First-principles data

Au2CaSiS4 (space group Pmn21) / r2SCAN+SOC (remark: doubtful: it includes the strain energy of another functional's geometry) / formation energy: -0.8 eV/atom
GeBiTe3 (space group R-3) / r2SCAN+D3(BJ)-ATM (remark: doubtful) / static dielectric constant: 27
Cs2MgCdAs2 (space group P-4m2) / mBJ / calculated band gap: 1.4 eV
beta-GaS (space group P63/mmc) / DSH / calculated band gap: 2.9 eV; vs experiment: band gap 2.59 eV (beta polytype, hexagonal, 77 K)
Zr2CrAu (space group Fm-3m) / HSE12s (remark: doubtful: a missing or small moment may come from starting with too little spin, or none) / volume: 18 Å³/atom
GaAl3N3P (space group Cm), -1.5% biaxial strain in the (010) plane / hybrid DFT (HSE06) / calculated band gap: 1.0 eV
CaAlPO (space group P63mc) / DFT (PBEsol) / formation energy: -2.0 eV/atom
Na2ZrO3 (space group Cmmm) / DFT (PBEsol) / mean electron effective mass: 0.73 m_e
V10CuAg (space group C2/m) / DFT (PBEsol) (remark: doubtful: the cell and its end members may not have kept one structure) / energy of mixing from V5Ag and V5Cu in the Cmmm structure: 8.196 meV/atom
HfTiSi (space group Fmmm) / DFT (PBEsol) / lowest optical phonon at the zone centre (negative if imaginary): 111.5 cm⁻¹ / electron-phonon coupling constant λ: 0.246 / electrons' mean free path at 300 K: 8.325 nm
Ga7NSb6 (space group I-4m2) / PET-OMAD-S (machine-learned potential) (remark: without LO-TO splitting) / highest zone-center phonon frequency: 336 cm-1
LiGaSeS (space group I212121), -1.5% biaxial strain in the (001) plane / hybrid DFT (HSE06) (remark: without LO-TO splitting) / highest zone-center phonon frequency: 372 cm-1
Ru5Cu (space group P-6m2) / r2SCAN+rVV10 / calculated band gap: 0.0 eV
SrSnSO6 (space group P312) / hybrid DFT (HSE06) / mean electron effective mass: 0.43 m_e
Pt2SeS (space group Fmmm), -0.75% uniaxial strain along [100] / GLLB-SC / calculated smallest direct gap: 0.543 eV
YMo2B6 (space group P6/mmm) / r2SCAN+rVV10 / density of states within about 0.2 eV of the Fermi level: 0.455 states/eV per atom